Calculations on Al4SiC4 (P63mc) with r2SCANh yield a calculated smallest direct gap of 2.760 eV. As measured, it has a smallest direct gap of 3.2 eV (hexagonal wurtzite-type Al4SiC4, phase modulated spectroscopic ellipsometry). With M06-SX, we obtain for indium aluminum oxide (In₃AlO₆) (Cmc2₁) (same cell size and shape as Lu₃AlO₆) a calculated smallest direct gap of 2.077 eV. Calculations on C₂₂H₁₇N (C2) with r2SCAN+D3(BJ)-ATM yield a calculated smallest direct gap of 3.004 eV. With evGW0@r2SCAN, we obtain for La₂Si₂O₇ (C2/m) (pressurized to 10 GPa) a calculated smallest direct gap of 7.436 eV and a median energy of the optical transitions of 13.60 eV. Calculations on beryllium cadmium zinc selenide (BeCdZnSe₃) (Imm2) (under uniaxial strain of -3.6% in the [010] direction, other dimensions fixed) with HSE06 yield a calculated smallest direct gap of 2.371 eV, an energy relative to the unstrained cell of 10.81 meV/atom and a uniaxial stress, positive in tension of -4.135 GPa. With HSE06, we obtain for sodium bismuth sulfide (NaBiS₂) (R3m) a calculated smallest direct gap of 2.279 eV and a hole mass (harmonic mean over directions) of 0.862 m_e. When NaBiS2 (alloy, Fm-3m) is measured, the band gap is 1.4 eV (nanostructure, optical absorption). With HSE06+D3(BJ), we obtain for Bi₂S₂Se (R3̄m) a calculated smallest direct gap of 1.229 eV. Calculations on Cd₂Zn₂Se₃Te (P3m1) with HSE06 yield a calculated smallest direct gap of 0.812 eV. With SOGGA, we obtain for YTaN₂O (Pmc2₁) (pressurized to 20 GPa) a calculated smallest direct gap of 1.162 eV. Experimentally, YTaN2O (alloy, Pnma) at ambient pressure has a band gap of 2.1 eV (diffuse reflectance). With HSE06+D3(BJ), we obtain for niobium selenide (Nb₂Se₅) (Pmmn) a calculated smallest direct gap of 1.083 eV and a hole mass (harmonic mean over directions) of 0.743 m_e. Calculations on α-PbO2-type SnO2 (Pbcn) with SCAN yield a calculated smallest direct gap of 1.992 eV. Experimentally, SnO2 (Pbcn) has a band gap of 3.74 eV (film, optical transmission). Calculations on Rb₄SiO₄ (P1̄) (uniaxially strained by -1% along [100]) with LDA yield a calculated smallest direct gap of 2.491 eV.